r²SCAN+U+rVV10 gives K2VO(SeO4)2 in Cc a volume per atom of 13.7 A^3/atom.
r2SCAN gives the chromium(II) telluride (100) surface in Fm-3m a surface energy σ of 0.39 J m⁻².
r2SCAN predicts that the (001) surface of Y2Fe3RhGe4 in P-4m2 has a surface energy σ of 1.39 J m⁻².
r2SCAN gives Ba2YGaTe5 in Cmc21 a crystallographic density D_x of 5.44 g/cc, an energy above the convex hull of competing phases of 7 meV per atom and an E_coh of 4.04 eV per atom.
r²SCAN+U+rVV10 gives Bi2CuCoO6 in P1 a crystallographic density D_x of 9.00 g/cc.
When Y2Ti2O7 (Fd-3m) is measured, the bulk modulus is 170.7 GPa (single crystal, resonant ultrasound spectroscopy). r2SCAN gives pyrochlore yttrium dititanate a compression modulus of 204 GPa.
the learned potential PET-MAD, at its own relaxed structure and not DFT's gives ZrSi2N4 in P21 a volume after relaxation with a machine learning potential of 11.47 A^3/atom, a MLIP formation energy (MLIP-relaxed structures) of -1.275 eV per atom and a formation energy with respect to competing phases, with relaxations and energies from the same ML interatomic potential of 180 meV per atom.
r2SCAN predicts that the manganese ditelluride (010) surface in Pnnm has an E_vac − E_F of 4.41 eV.
G₀W₀@r²SCAN+U with spin-orbit coupling predicts that Cu3HgMnSbO6 in P1 (start: r²SCAN+U) has a conduction-band-edge exchange splitting ΔE_ex (G₀W₀/r²SCAN+U, with SOC) of 0.00 eV.
r2SCAN gives TiTaCo6 in Fm-3m an enthalpy of formation of -0.11 eV per atom.
Measurements on ScN (cubic, Fm-3m) find a density of 4.21 g/cm³ (theoretical (fully dense) density). Measurements on ScN (rock-salt, Fm-3m) find a cohesive energy of 6.7 eV per atom. r2SCAN predicts that scandium(III) nitride in Immm (spin polarization neglected) has a crystallographic density D_x of 4.03 g/cc, an E_coh of 6.12 eV per atom and an electronic density of states at the Fermi level N(E_F) of 0.09 per eV per atom.
r2SCAN predicts that the V3Co2NiSi3 (131) surface in Amm2 has a surface energy σ of 2.37 J m⁻².